Simulation summary

According to r²SCAN+rVV10, a two-dimensional (2D) nanosheet of GeTe has an ionization energy of 4.1 eV.
At the GGA-PBEsol level, Pr₃BePSe₄ [P4̄3m] (external pressure of 3 GPa) shows a DOS(EF) of 2.897 states/eV per atom, a spin polarization P close to the Fermi level of 100 % and a largest on-site spin moment of 1.928 μB.
At the GGA-PBEsol level, Ni₂GeSi [P2₁/m] (uniaxially strained by +1.2% along [100]) shows a DOS within ~0.2 eV of EF of 0.294 states/eV per atom and a uniaxial stress (+ tensile, − compressive) of 2.235 GPa.
At the GGA-PBEsol level, wurtzite MgTe shows a bulk modulus of 36 GPa.
At the r²SCAN level, TlIn2 [P6/mmm] shows a mean atomic volume of 28 Å³/atom.
At the GGA-PBEsol level, LaPb2TaO6 [C2/m] (-3% biaxial strain in the (001) plane) shows an electron band mass of 0.37 m_e.
According to GGA-PBEsol, Sn₂PbC₃ [P3m1] (uniaxially strained by -1% along [0001]) has an average strain perpendicular to the loading direction of 0.174 %.
According to PET-MAD-S 1.6 (machine-learned potential), Ge₅Si₂C₃ [Cm] has a formation energy of 0.7 eV/atom.
According to PET-OMAD-S (machine-learned potential), Tl2PbSe3 [C2/m] has a mean atomic volume of 27 Å³/atom.
At the r²SCAN level, CsCl-type CsH (+0.75% [110]/[001] shear strain) shows a reciprocal of the direction-averaged inverse hole effective mass of 0.534 m_e.
According to GGA-PBEsol, ZnPdMg₂ [P4/mmm] (uniaxially strained by +1% along [001]) has a lowest optical phonon frequency at Γ (imaginary shown as negative) of 98.00 cm-1.
At the r²SCAN level, MgZn3Bi2S [P4/mmm] shows a density of 6.190 g/cm³, a mean nearest-neighbor separation of 2.736 Å, an a of 5.759 Å, a unit-cell parameter c of 5.423 Å and an average of the 6 shortest interatomic distances from the Bi site of 2.823 Å.
According to PET-OMAD-S (machine-learned potential), SnGe5Si2 [R3m] (-1.5% biaxial strain in the (0001) plane) has a mean atomic volume of 23 Å³/atom.
At the MS2 level, MgCa [Imma] shows a DOS within ~0.4 eV of EF of 0.818 states/eV per atom.
At the PET-OMAD-S (machine-learned potential) level, CaFCl [F-43m] shows a mean atomic volume of 19 Å³/atom. Experimentally, CaFCl (P4/nmm) has a volume of 17.23 Å³/atom (diffraction).
At the MACE-MPA-0 (machine-learned potential) level, Zr₃SnPb₂O₉ [P4/mmm] shows a mean atomic volume of 15 Å³/atom.
At the r²SCAN level, InLi₂Si [P6₃/mmc] (external pressure of 2 GPa) shows a DOS within ~0.2 eV of EF of 0.405 states/eV per atom.
At the PBE0 level, AlIn₂AsSb₂ [P3m1] (external pressure of 4 GPa) shows a calculated minimum direct band gap of 0.947 eV.
According to DFT-LDA, Al₃In₃PAs₅ [P3m1] has a formation energy of -0.3 eV/atom.
According to GGA-PBEsol, Mg₂CaSb₂ [P3̄m1] ((0001) plane strained biaxially by +1.5%) has a strain perpendicular to the (0001) plane of -1.005 %.
At the r²SCAN level, ZnCuO₂ [C2/m] shows a mean atomic volume of 9 Å³/atom.
At the GFN1-xTB (tight binding) level, PdNi3Si4 [Pm] (+0.5% uniaxial strain along [100]) (remark: doubtful: it relaxed to a cell whose proportions differ from the given one's by over 8%) shows a mean atomic volume of 14 Å³/atom.
At the MACE-MPA-0+D3(BJ) (machine-learned potential) level, Ba₄RbSb₃O [I4/mcm] shows a formation energy of -1.4 eV/atom.
According to HSEsol, monoclinic NbAlO₄ ((001) plane strained biaxially by -1.5%) has a calculated minimum direct band gap of 5.308 eV.
At the PET-OMat-S (machine-learned potential) level, BiCdS₂Cl [Pnma] ((100) plane strained biaxially by -1%) shows a strain energy per atom of 0.735 meV atom⁻¹ and an average in-plane stress (tensile positive) of -0.474 GPa.
According to PET-MAD-S 1.6 (machine-learned potential), La₂Cl₃Br₃ [Pm] has a formation energy of -2.6 eV/atom.
At the GGA-PBE level, CoZn [P6/mmm] (spins alternating (0001) planes) shows a net magnetization of 0.0 μB per atom.
According to rev-vdW-DF2, PbSnSSe [Pm] (uniaxially strained by -2.25% along [010]) has an a of 4.438 Å, a b-axis lattice constant of 4.105 Å, a unit-cell parameter c of 11.74 Å, a density of 6.785 g/cm³, a mean nearest-neighbor separation of 2.733 Å and a d_min(Sn–first shell) of 2.593 Å.
At the r²SCAN level, Li2MnVO5 [P4/nmm] shows a largest on-site spin moment of 3.730 μB.
According to GGA-PBEsol, LaKC₂O₆ [Cm] ((001) plane strained biaxially by -1.5%) has a longest C–neighbour distance in the first coordination sphere of 1.320 Å and a strain perpendicular to the (001) plane of 1.470 %.
At the r²SCAN level, a sheet of ZrNCl (+1.5% uniaxial strain in its plane, at right angles to a shortest lattice vector, other dimensions held) shows a calculated minimum direct band gap of 2.396 eV.
According to r²SCAN, Ru₄Ge₃Si [R3] has an a of 6.849 Å, a unit-cell parameter c of 8.277 Å, a density of 9.635 g/cm³, a mean nearest-neighbor separation of 2.425 Å, a d_min(Ru–first shell) of 2.404 Å and a longest Ru–neighbour distance in the first coordination sphere of 2.991 Å.